Bi, (11-20)-cut slab, about 14 Å thick
functional: GGA-PBEsol
work function: 3.93 eV

Hf<sub>3</sub>S<sub>2</sub>Se<sub>2</sub>Te<sub>2</sub>, neutral missing tellurium atom (v<sub>Te</sub>) in a sheet, 27-atom cell
functional: GGA-PBEsol
remark: doubtful
work function: 4.70 eV

C1b MnPtSb(110) slab, 6.5 Å film
functional: GGA-PBEsol
work function: 4.61 eV

ScAu<sub>2</sub>(001) slab (I4/mmm, tetragonal), 4.4 Å film
functional: WC
work function: 4.30 eV

Nb<sub>2</sub>GeS(010) slab (Imm2, orthorhombic), 5.2 Å film
functional: GGA-PBEsol
work function: 4.24 eV

Fe<sub>2</sub>PtPd(110) slab (Pmmm, orthorhombic), 6.5 Å film
functional: GGA-PBEsol
work function: 5.01 eV

rock-salt TiC(001) slab, 12.9 Å film
functional: WC
work function: 4.58 eV
experiment: work function = 3.8 eV ((001) face, experiment quoted from Oshima et al.)

MnCoNi2 (Pmmm), (110) surface, 6.1 Å film
functional: GGA-PBEsol
remark: not the ground state
work function: 4.96 eV

SnSTe (P3m1, trigonal), 2D slab, 2 layers
functional: rev-vdW-DF2
work function: 5.04 eV

FeNiB<sub>2</sub>(100) slab (Pmn2<sub>1</sub>, orthorhombic), 4.6 Å film
functional: GGA-PBE
remark: doubtful
work function: 5.07 eV

LuThAl<sub>6</sub>(11-20) slab (P-6m2, hexagonal), 6.3 Å film
functional: r2SCAN+D3(BJ)-ATM
work function: 3.85 eV

WRuO<sub>4</sub>(100) slab (Cmmm, orthorhombic), 6.8 Å film
functional: GGA-PBE
work function: 5.60 eV

Li<sub>2</sub>AgCd(100) slab (F-43m, cubic), 11.4 Å film
functional: GGA-PBEsol
work function: 3.77 eV

Zr2SiGe (P21/m), (010) surface, 5.8 Å film
functional: r²SCAN
work function: 3.75 eV

B<sub>2</sub>CTe (R3m, rhombohedral), 2D slab, 2 layers
functional: LDA
remark: doubtful
work function: 3.25 eV

VSnSe<sub>4</sub> (C2/m, monoclinic), 2D slab, 2 layers
functional: LDA
remark: doubtful
work function: 5.67 eV